crystal, space group, system, functional, result, lab value
stannite-type copper zinc germanium selenide, -, +2% equibiaxial strain in (001), PBEsol, lattice constant a 5.673 Å; lattice constant c 10.82 Å; density 5.543 g/cm³; mean distance to the nearest neighbour 2.400 Å; shortest distance from Ge to its first shell of neighbours 2.433 Å; longest distance from Ge to its first shell of neighbours 2.433 Å, "unstrained Cu2ZnGeSe4 (I-42m): a = 5.606 Å (reported as stannite, Cu/Zn disorder likely, X-ray diffraction); unstrained Cu2ZnGeSe4 (stannite, I-42m): density 5.48 g/cm³ (pycnometry)"
MoReTe4, "P-6m2, no. 187", at 0.5 GPa, rVV10, lattice constant a 3.650 Å; lattice constant c 13.77 Å; density 8.287 g/cm³; mean distance to the nearest neighbour 2.750 Å, -
manganese telluride (MnTe), "P63/mmc, no. 194", +1% equibiaxial strain in (11-20), PBEsol, lattice constant a 4.012 Å; density 6.960 g/cm³; mean distance to the nearest neighbour 2.788 Å; shortest distance from Te to its first shell of neighbours 2.788 Å; longest distance from Te to its first shell of neighbours 2.804 Å; strain normal to the (11-20) plane -0.666 %, "unstrained MnTe (NiAs type, P63/mmc): a = 4.158 Å; unstrained MnTe (hexagonal, P63/mmc): density 6.2 g/cm³"
GeSb2S4, "I-4m2, no. 119", -, PBE, lattice constant a 5.498 Å; lattice constant c 10.89 Å; density 4.481 g/cm³; mean distance to the nearest neighbour 2.719 Å; shortest distance from S to its first shell of neighbours 2.711 Å; longest distance from S to its first shell of neighbours 2.749 Å, -
In5BN4P2, "P3m1, no. 156", +2% equibiaxial strain in (0001), PBEsol, lattice constant a 3.617 Å; lattice constant c 17.85 Å; density 5.774 g/cm³; mean distance to the nearest neighbour 2.086 Å; shortest distance from N to its first shell of neighbours 1.539 Å; longest distance from N to its first shell of neighbours 2.209 Å, -
TaNbO5, "Pm, no. 6", -, PBEsol, lattice constant a 3.839 Å; lattice constant b 3.852 Å; lattice constant c 6.772 Å; density 6.103 g/cm³; mean distance to the nearest neighbour 1.921 Å; β of the conventional cell 106.0 °, -
niobium phosphide (NbP), "I41md, no. 109", -, PBEsol, lattice constant a 3.319 Å; lattice constant c 11.29 Å; density 6.617 g/cm³; mean distance to the nearest neighbour 2.517 Å; shortest distance from Nb to another atom 2.517 Å, "a = 3.332 Å, density 6.5 g/cm³ (tetragonal, 298 K)"
Ga5AlN4P2, "P3m1, no. 156", -3% equibiaxial strain in (0001), PBE, lattice constant a 3.311 Å; lattice constant c 17.35 Å; density 4.975 g/cm³; mean distance to the nearest neighbour 2.024 Å; shortest distance from Ga to its first shell of neighbours 1.965 Å; longest distance from Ga to its first shell of neighbours 2.228 Å, -
Pt2Ni2GeSi3, "Pm, no. 6", -0.75% [100] uniaxial strain, PBE, lattice constant a 5.411 Å; lattice constant b 3.514 Å; lattice constant c 5.952 Å; density 9.749 g/cm³; mean distance to the nearest neighbour 2.350 Å; shortest distance from Ni to its first shell of neighbours 2.323 Å, -
vesignieite (BaH2Cu3V2O10), "C2/m, no. 12", +2% equibiaxial strain in (010), PBEsol, lattice constant a 10.39 Å; lattice constant b 5.835 Å; lattice constant c 7.944 Å; density 4.668 g/cm³; mean distance to the nearest neighbour 1.636 Å; shortest distance from Cu to its first shell of neighbours 1.904 Å, "BaH2Cu3V2O10 (C2/m): a = 10.271, b = 5.911, c = 7.711 Å (on the paper's own axes); unstrained BaH2Cu3V2O10 (vesignieite): density 4.682 g/cm³ (single crystal, calculated specific gravity, X-ray cell)"
CoAgAl2, "P4/mmm, no. 123", -1% [001] uniaxial strain, PBEsol, lattice constant a 2.861 Å; lattice constant c 6.631 Å; density 6.753 g/cm³; mean distance to the nearest neighbour 2.538 Å; shortest distance from Ag to its first shell of neighbours 2.797 Å; longest distance from Ag to its first shell of neighbours 2.861 Å, -
Ge2SbAlTe5, P3m1, -, rev-vdW-DF2, lattice constant a 4.183 Å; lattice constant c 16.93 Å; density 6.033 g/cm³; mean distance to the nearest neighbour 2.907 Å, -
Tl2CdSnTe4, "I-42m, no. 121", +0.75% [110] uniaxial strain, PBE, lattice constant a 8.714 Å; lattice constant c 7.301 Å; density 6.891 g/cm³; mean distance to the nearest neighbour 3.034 Å; shortest distance from Tl to its first shell of neighbours 3.647 Å; longest distance from Tl to its first shell of neighbours 3.737 Å, unstrained Tl2CdSnTe4 (I-42m): a = 8.425 Å
PZT 50/50 (Pb2ZrTiO6), "Pmm2, no. 25", -, PBEsol, lattice constant a 4.008 Å; lattice constant b 7.934 Å; lattice constant c 4.273 Å; density 7.938 g/cm³; mean distance to the nearest neighbour 2.033 Å; shortest distance from O to its first shell of neighbours 1.759 Å, -
Co2NiSi6, P-3m1, at 16 GPa, r²SCAN, lattice constant a 3.671 Å; lattice constant c 9.042 Å; density 5.429 g/cm³; mean distance to the nearest neighbour 2.233 Å; shortest distance from Si to its first shell of neighbours 2.215 Å; longest distance from Si to its first shell of neighbours 2.602 Å, -
BaZrPI, R3m, -1.6% biaxial strain in the (10-10) plane, PBEsol, lattice constant a 4.104 Å; lattice constant c 23.22 Å; density 5.781 g/cm³; mean distance to the nearest neighbour 2.820 Å; shortest distance from I to its first shell of neighbours 3.088 Å; longest distance from I to its first shell of neighbours 3.124 Å, -
Cs2MoHgF6, "Fm-3m, no. 225", -, PBE, lattice constant a 10.02 Å; density 4.464 g/cm³; mean distance to the nearest neighbour 2.402 Å, -
ordered In0.5Ga0.5N, "P3m1, no. 156", -1% [0001] uniaxial strain, PBEsol, lattice constant a 3.360 Å; lattice constant c 10.88 Å; density 6.638 g/cm³; mean distance to the nearest neighbour 2.004 Å; shortest distance from N to its first shell of neighbours 1.921 Å; longest distance from N to its first shell of neighbours 2.160 Å, -
Ca2Ni6P5, "I4/mmm, no. 139", at 2 GPa, PBEsol, lattice constant a 3.807 Å; lattice constant c 23.50 Å; density 5.725 g/cm³; mean distance to the nearest neighbour 2.343 Å; shortest distance from Ni to its first shell of neighbours 2.230 Å; longest distance from Ni to its first shell of neighbours 2.692 Å, -
Pb2FeNbO6, "Pmm2, no. 25", NM calculation, PBEsol, lattice constant a 3.912 Å; lattice constant b 7.775 Å; lattice constant c 3.966 Å; density 9.074 g/cm³; mean distance to the nearest neighbour 2.032 Å, "PbNb0.5Fe0.5O3 (alloy, rhombohedral perovskite, R3m): density 8.47 g/cm³ (ceramic, 298 K, X-ray density, X-ray diffraction)"
cubic strontium titanate, -, -, PBE, lattice constant a 3.942 Å; density 4.972 g/cm³; mean distance to the nearest neighbour 2.134 Å; shortest distance from Ti to its first shell of neighbours 1.971 Å; longest distance from Ti to its first shell of neighbours 1.971 Å, "a = 3.905 Å (cubic perovskite, bulk), density 5.116 g/cm³ (perovskite, cubic, 298 K, X-ray)"
LiYPCl, "R3m, no. 160", +0.75% equibiaxial strain in (0001), PBE+D3(BJ), lattice constant a 3.975 Å; lattice constant c 18.80 Å; density 3.143 g/cm³; mean distance to the nearest neighbour 2.653 Å; shortest distance from Li to its first shell of neighbours 2.528 Å; longest distance from Li to its first shell of neighbours 2.528 Å, -
ordered Ta5Ge1.5Si1.5, "Fmm2, no. 42", +1% [001] uniaxial strain, PBE, lattice constant a 5.162 Å; lattice constant b 14.19 Å; lattice constant c 14.43 Å; density 13.27 g/cm³; mean distance to the nearest neighbour 2.641 Å; shortest distance from Ta to its first shell of neighbours 2.572 Å, -
WTeMoO9, "P3m1, no. 156", -, PBEsol, lattice constant a 5.363 Å; lattice constant c 6.564 Å; density 5.600 g/cm³; mean distance to the nearest neighbour 1.892 Å; shortest distance from W to its first shell of neighbours 1.896 Å; longest distance from W to its first shell of neighbours 1.901 Å, -
Li8HfO6, "R-3, no. 148", +3% equibiaxial strain in (0001), PBEsol, lattice constant a 5.597 Å; lattice constant c 15.06 Å; density 4.025 g/cm³; mean distance to the nearest neighbour 1.963 Å; shortest distance from Li to its first shell of neighbours 1.922 Å; longest distance from Li to its first shell of neighbours 2.641 Å, -
W5Mo2, C2/m, -1.6% biaxial strain in the (010) plane, PBE, lattice constant a 9.384 Å; lattice constant b 4.558 Å; lattice constant c 5.193 Å; density 16.70 g/cm³; mean distance to the nearest neighbour 2.706 Å; shortest distance from Mo to its first shell of neighbours 2.704 Å, -
Ti4Nb2C3N3, Pm, +0.8% biaxial strain in the (001) plane, r²SCAN, lattice constant a 5.369 Å; lattice constant b 3.089 Å; lattice constant c 7.505 Å; density 6.075 g/cm³; mean distance to the nearest neighbour 2.153 Å; shortest distance from C to its first shell of neighbours 2.125 Å, -
wurtzite mercury telluride, "P63mc, no. 186", -0.75% equibiaxial strain in (11-20), LDA, lattice constant a 4.541 Å; lattice constant c 7.425 Å; density 8.156 g/cm³; mean distance to the nearest neighbour 2.786 Å; shortest distance from Hg to its first shell of neighbours 2.786 Å; longest distance from Hg to its first shell of neighbours 2.792 Å, "unstrained HgTe (F-43m): density 8.079 g/cm³ (single crystal, 290 K)"
SnSi7C5Ge3, Pm, -0.75% biaxial strain in the (010) plane, PBEsol, lattice constant a 6.085 Å; lattice constant b 3.183 Å; lattice constant c 11.37 Å; density 4.567 g/cm³; mean distance to the nearest neighbour 2.010 Å; shortest distance from Ge to its first shell of neighbours 2.265 Å, -
Mg2Zn3O5, Imm2, -1% biaxial strain in the (001) plane, r²SCAN, lattice constant a 3.196 Å; lattice constant b 15.93 Å; lattice constant c 4.625 Å; density 4.582 g/cm³; mean distance to the nearest neighbour 1.964 Å; shortest distance from Mg to its first shell of neighbours 1.957 Å, -
BePbSTe, R3m, -, rev-vdW-DF2, lattice constant a 3.413 Å; lattice constant c 27.49 Å; density 6.751 g/cm³; mean distance to the nearest neighbour 2.373 Å; shortest distance from Pb to its first shell of neighbours 2.822 Å; longest distance from Pb to its first shell of neighbours 2.822 Å, -
Si3NbSe8, "Pm-3m, no. 221", at 4.5 GPa, PBEsol, lattice constant a 6.151 Å; density 5.773 g/cm³; mean distance to the nearest neighbour 2.650 Å; mean distance from the Si site to its 8 nearest neighbours 2.670 Å, -